Simulation summary

Within DFT (PBEsol), intermetallic BaMg3La2 in P4/mmm is found to have a volume of 32.6 Å³/atom.

vanadium diselenide (VSe2) in R3m (at 3 GPa) was studied in DFT-LDA, where its density of states within about 0.2 eV of the Fermi level equals 0.952 states/eV per atom, its mean Fermi velocity equals 2.067 10⁵ m/s, its spin polarisation near the Fermi level equals -10.42 % and its largest spin moment on one atom equals 0.285 μB.

Within hybrid DFT (HSE06), the potassium aluminum hydride K2AlH5 in P4/mmm is found to have an energy of formation of -0.26 eV/atom.

intermetallic VCu4 in C2/m was studied in DFT (r2SCAN) (remark: not the ground state), where its longitudinal speed of sound in a polycrystal equals 5.147 km/s, its transverse speed of sound in a polycrystal equals 2.550 km/s and its elastic Debye temperature equals 371.2 K.

Within hybrid DFT (HSE06), the tungsten molybdenum carbide WMo4C5 in P-6m2 is found to have a density of states within about 0.2 eV of the Fermi level of 0.145 states/eV per atom.

Within DFT (r2SCAN), Mg2SnSiN4 in I-42m (at 5 GPa) is found to have a volume of 11.7 Å³/atom.

In the lab, CuAlS2 (I-42d) shows a static permittivity of 7.78 (average over crystal directions). copper aluminum disulfide (CuAlS2) in P63/mmc was studied in DFT (PBEsol), where its static permittivity equals 9.9.

Within DFT (r2SCAN), the platinum cobalt nickel germanide Pt2Co5NiGe4 in Fmm2 is found to have a density of states within about 0.4 eV of the Fermi level of 0.515 states/eV per atom, a spin polarisation near the Fermi level of -49.37 % and a largest spin moment on one atom of 1.624 μB.

Within DFT (r2SCAN), Li2ZnBrCl3 in Cm is found to have a mean electronic relative permittivity of 2.671 and a long-wavelength refractive index (mean over directions) of 1.634.

TaNb2Ti2N5 in P3m1 was studied in DFT (PBEsol), where its density equals 8.662 g/cm³, its mean distance to the nearest neighbour equals 2.172 Å, its lattice constant a equals 2.911 Å, its lattice constant c equals 13.91 Å and its mean distance from the Ti site to its 6 nearest neighbours equals 2.162 Å.

the titanium molybdenum nitride TiMoN in Imma was studied in DFT (r2SCAN), where its phonon-limited resistivity at 300 K equals 49.3 μΩ cm.

Hf2GeSb3 in P-4m2 was studied in DFT (r2SCAN), where its resistivity from phonons at 300 K (in the basal plane) equals 29.88 μΩ cm, its resistivity from phonons at 300 K (along c) equals 141.4 μΩ cm, its electron-phonon coupling constant λ equals 0.535 and its electrons' mean free path at 300 K equals 7.170 nm.

Sr2CaMgZn2N4 in Amm2 was studied in DFT (r2SCAN), where its volume equals 16.9 Å³/atom.

Within WC, intermetallic Zr3Pt in Pm-3n (remark: doubtful: the average over energy may be far from the value at the Fermi level itself, and can even change the other way) is found to have a density of states within about 0.2 eV of the Fermi level of 1.163 states/eV per atom.

intermetallic Co2Cu5Ni in P2/m was studied in DFT (r2SCAN), where its density of states within about 0.4 eV of the Fermi level equals 0.570 states/eV per atom, its spin polarisation near the Fermi level equals -33.90 %, its shear modulus (Hill average) equals 69.74 GPa, its Young's modulus (Hill average) equals 185.2 GPa, its highest zone-centre vibration of the computed cell equals 280.9 cm⁻¹ and its largest spin moment on one atom equals 1.964 μB.

Within DFT (r2SCAN), the magnesium zinc cadmium sulfide Mg2Zn2CdS5 in Cm is found to have a static permittivity of 7.7.

Within PBEsol+DMFT, intermetallic La2CoNi5Cu4 in Cmmm is found to have a largest lasting moment of a d shell in the paramagnet of 1.033 μB, a largest instantaneous moment of a d shell of 1.635 μB and a mass enhancement of the quasiparticles of 2.109.

anatase TiO2 in I41/amd (+1.5% shear strain between [100] and [001]) was studied in AM05, where its energy relative to the unstrained cell equals 0.279 meV/atom and its shear stress equals 0.512 GPa.

Within DFT (PBEsol), lithium indium telluride (LiInTe2) in R-3m is found to have an energy of formation of -0.51 eV/atom.

Within DFT (r2SCAN), Al3NPAs in Imm2 (at 2.5 GPa) is found to have a volume of 16.7 Å³/atom.

intermetallic Au2AgZn in P4/mmm was studied in MACE-MPA-0 (machine-learned potential), where its energy of formation equals -0.14 eV/atom.

As measured, unstrained AgAlO2 (orthorhombic β, Pna21) has a band gap of 2.95 eV. AgAlO2 in P63/mmc (+1% biaxial strain in the (0001) plane) was studied in hybrid DFT (HSE06), where its theoretical band gap equals 2.89 eV.

Within DFT (PBEsol), the palladium lead chloride PdPbCl6 in R-3m (remark: doubtful: two programs disagree under PBEsol) is found to have a mean electronic relative permittivity of 5.893 and a long-wavelength refractive index (mean over directions) of 2.428.

Within DFT (r2SCAN), Ge5S4Te in I-4m2 is found to have a density of states within about 0.2 eV of the Fermi level of 0.368 states/eV per atom.